First-principles data

According to LDA, zinc-blende Si0.5Ge0.5 (F-43m) (-1.2% biaxial strain in the (110) plane) has a volume of 20.2 Å³ per atom. According to PET-OMat-S (machine-learned potential), tetragonal Hf4NbN5 (I4/mmm) (+2.4% biaxial strain in the (100) plane) has a volume of 11.9 Å³ per atom. According to GGA-PBE, rhombohedral SnBeSe2 (R-3m) has a volume of 21.3 Å³ per atom. In experiments on RbF (Fm-3m), the volume is 22.43 Å³/atom (diffraction). According to PBEsol+SOC, rock-salt RbF (Fm-3m) has a volume of 22.0 Å³ per atom. At the PET-OMat-S (machine-learned potential) level, rhombohedral Co3PtSi4 (R3) (+1% uniaxial strain along [0001]) shows a volume of 11.8 Å³ per atom. At the GGA-PBE level, cubic LiOsPb2O6 (Fm-3m) shows a volume of 12.7 Å³ per atom. According to GGA-PBE, HfSnS4 (Cmmm) (-2.4% biaxial strain in the (001) plane) has a volume of 22.8 Å³ per atom. When SrNbO3 (Pnma) is measured, the volume is 13.07 Å³/atom (diffraction). According to GGA-PBEsol, cubic SrNbO3 has a volume of 12.9 Å³ per atom.